DFT results

Calculations on TiAgZn in P$\bar{6}$m2, no. 187 with HSE06 yield an atomic volume of 16.1 Å³ per atom.

Calculations on RbLiTeO$_{4}$ in I$\bar{4}$, no. 82 with EV93 (remark: doubtful) yield a harmonic mean of the directional hole effective masses of 4.558 m₀.

Calculations on PbSi$_{7}$C$_{2}$Ge$_{6}$ in Imm2, no. 44 (+1.6% uniaxial strain along [001]) with WC yield a DOS within ~0.4 eV of E$_{F}$ of 0.230 states/eV per atom.

Calculations on Hf$_{2}$Al in I4/mmm, no. 139 with LDA (remark: without LO-TO splitting) yield a highest phonon wavenumber at q = 0 (without LO–TO splitting) of 280 1/cm.

Calculations on V2Mn3 in I4/mmm (on the lattice of V2Ru3) with PBEsol (remark: doubtful) yield a magnetic moment per atom of 0.44 μB/atom.

Calculations on Ru$_{2}$Ni$_{3}$ in C2/m, no. 12 with HSEsol yield a DOS within ~0.4 eV of E$_{F}$ of 0.601 states/eV per atom, a spin polarization near the Fermi level of -20.64 % and a maximum site-projected spin moment of 0.942 μ_B.

With HSE06, we obtain for CaFeOSe in P2$_{1}$, no. 4 a ΔE$_{f}$ of -1.93 eV atom⁻¹.

Calculations on Ca$_{3}$AlO$_{4}$F in I4/mcm, no. 140 with PBEsol yield a second-order elastic constant C$_{13}$ of 67.83 GPa, a second-order elastic constant C$_{33}$ of 247.7 GPa, a second-order elastic constant C$_{44}$ of 70.56 GPa, a ν$_{H}$ of 0.243, a longitudinal sound velocity v$_{l}$ (polycrystalline) of 7.559 km/s and a polycrystalline shear wave velocity of 4.401 km/s.

Calculations on LaBr$_{2}$ in R3m, no. 160 (+2.4% biaxial strain in the (0001) plane) with rVV10 yield an average v$_{F}$ of 0.968 10⁵ m/s, an elastic strain energy of 6.531 meV per atom and an average in-plane stress (tensile positive) of 1.192 GPa.

Calculations on zinc-blende ZnSe in F$\bar{4}$3m, no. 216 with PBEsol yield a shear modulus (VRH average) of 28.71 GPa, a polycrystalline Young's modulus (Hill) of 75.19 GPa, an E − E$_{WZ}$ of -4.60 meV per atom, a ν$_{H}$ of 0.309 and a longitudinal sound velocity v$_{l}$ (polycrystalline) of 4.401 km/s. Experiment gives it a shear modulus of 29.1 GPa, a Young's modulus of 70.97 GPa, a Poisson's ratio of 0.28 (zinc blende) and a longitudinal speed of sound of 4.27 km/s (298 K).

With PET-OMat-S (machine-learned potential), we obtain for Cs$_{4}$Na$_{2}$Li$_{2}$TeSe$_{3}$ in Fmm2, no. 42 a compression modulus of 16 GPa.

With LDA, we obtain for NiCo$_{4}$Pd in P2/m, no. 10 a magnetic moment per atom of 1.26 μB/atom.

Calculations on rock-salt CdS (-0.5% biaxial strain in the (110) plane) with HISS yield an atomic volume of 19.9 Å³ per atom. As measured, unstrained CdS (F-43m) has a volume of 24.81 Å³/atom (diffraction).

Calculations on Co$_{3}$PdGeSi$_{3}$ in R3, no. 146 with r²SCAN+rVV10 yield an atomic volume of 11.7 Å³ per atom.

Calculations on Zr$_{3}$NiO in Cmcm, no. 63 (+1.5% biaxial strain in the (010) plane) with PBEsol yield a DOS within ~0.2 eV of E$_{F}$ of 0.677 states/eV per atom, an elastic strain energy of 6.372 meV per atom and an average in-plane stress (tensile positive) of 4.246 GPa.

With r2SCAN, we obtain for SnB$_{2}$O$_{3}$Cl$_{2}$ in P31m, no. 157 (remark: doubtful: it includes the strain energy of another functional's geometry) a ΔE$_{f}$ of -1.66 eV atom⁻¹.

Calculations on CaGeF$_{6}$ in R$\bar{3}$, no. 148 (on the lattice of SrGeF6) with PBEsol yield a mean nearest-neighbour distance of 1.869 angstrom and an average nearest-neighbor distance at the 6-coordinate Ca site of 2.261 angstrom.

Calculations on In3Al2As3P2 in Cm with PET-OMAD-S (machine-learned potential) yield a compression modulus of 64 GPa.

With rVV10, we obtain for ScGeSbTe4 in R3m (-1.5% biaxial strain in the (0001) plane) a DOS within ~0.2 eV of E$_{F}$ of 0.110 states/eV per atom, an elastic strain energy of 3.136 meV per atom and an average in-plane stress (tensile positive) of -1.085 GPa.

Calculations on Mg$_{2}$PbS$_{3}$ in P$\bar{3}$m1, no. 164 with M05 yield a calculated E$_{g}$^dir of 3.384 eV.

Calculations on Y2ZrInN in P4/mmm with TM yield a ΔE$_{f}$ of -1.03 eV atom⁻¹.

Calculations on Ta$_{4}$CoSi in I422, no. 97 with r2SCAN yield a DOS within ~0.4 eV of E$_{F}$ of 0.792 states/eV per atom.

Calculations on Zn$_{2}$SnO$_{4}$ in Cmmm, no. 65 with HSE06 yield a ΔE$_{f}$ of -1.55 eV atom⁻¹.

With PBEsol, we obtain for roquesite (CuInS$_{2}$) (+3% biaxial strain in the (001) plane) (remark: without LO-TO splitting) a highest phonon wavenumber at q = 0 (without LO–TO splitting) of 306 1/cm. Experiment gives unstrained CuInS2 (I-42d) a highest zone-centre phonon of 328 cm⁻¹ (infrared spectroscopy).

With HSE06, we obtain for L11 PtCu (at 9 GPa) a calculated VBM–CBM gap of 0.00 eV.

Calculations on CuSbSe in Pmn21 with PBEsol yield an atomic volume of 20.6 Å³ per atom.

With optB86b-vdW, we obtain for Hf$_{2}$Ti$_{2}$CN$_{3}$ in P$\bar{3}$m1, no. 164 an atomic volume of 10.8 Å³ per atom.

With r2SCAN, we obtain for In2Al4AsSb5 in P3m1 a frequency of the lowest Γ-point optical mode (negative values denote imaginary frequencies) of 27.19 1/cm.

With r2SCAN, we obtain for Hg$_{3}$PtSn$_{8}$ in Pm$\bar{3}$m, no. 221 a calculated density of 8.788 g cm⁻³, a mean nearest-neighbour distance of 2.887 angstrom, an a of 6.910 angstrom and an average nearest-neighbor distance at the 8-coordinate Hg site of 3.049 angstrom.

With r2SCAN, we obtain for PtNi$_{3}$O$_{6}$ in R3, no. 146 (+3% biaxial strain in the (0001) plane) a calculated VBM–CBM gap of 0.56 eV.

With r2SCAN, we obtain for ZrP in R3m, no. 160 a basal-plane ρλ of 38.98 10⁻¹⁶ Ω m² and a ρλ figure of merit for c-axis transport of 88.68 10⁻¹⁶ Ω m².

Calculations on Ta$_{4}$TiC$_{2}$N$_{3}$ in P3m1, no. 156 with HSE06 yield a calculated VBM–CBM gap of 0.00 eV.